DFT results

cubic Ag3PO4 (space group No. 218) (+1.6% [001] uniaxial strain) was studied in DFT-PBEsol, where its strong-absorption onset (α = 10 μm⁻¹) equals 3.575 eV, its reflectance at 589 nm equals 15.45 %, its refractive index at 589 nm equals 2.276, its extinction coefficient at 589 nm equals 0.187, its refractive index at 193 nm equals 1.810 and its extinction coefficient at 193 nm equals 0.974. In experiments on unstrained Ag3PO4 (P-43n), the refractive index is 1.975 (powder, at 589 nm, grain immersion in index oils).
cubic Cs2AgRhF6 (space group No. 225) was studied in DD-r²SCANH, where its strong-absorption onset (α = 10 μm⁻¹) equals 6.733 eV, its reflectance at 589 nm equals 5.576 %, its refractive index at 589 nm equals 1.618, its extinction coefficient at 589 nm equals 0.000, its refractive index at 193 nm equals 2.042 and its extinction coefficient at 193 nm equals 0.004.
cubic LiBa4Bi3O12 (space group No. 229) (using the LiBa4Ta3O12 cell parameters) was studied in DFT-HSE06, where its strong-absorption onset (α = 10 μm⁻¹) equals 4.278 eV, its reflectance at 589 nm equals 12.54 %, its refractive index at 589 nm equals 2.096, its extinction coefficient at 589 nm equals 0.000, its refractive index at 193 nm equals 2.140 and its extinction coefficient at 193 nm equals 0.444.
Pb3SeTe2 (space group I4/mmm) was studied in GW (G₀W₀@HSE06), where its strong-absorption onset (α = 10 μm⁻¹) equals 1.612 eV, its reflectance at 589 nm equals 59.09 %, its refractive index at 589 nm equals 6.622, its extinction coefficient at 589 nm equals 2.580, its refractive index at 193 nm equals 1.174 and its extinction coefficient at 193 nm equals 1.173.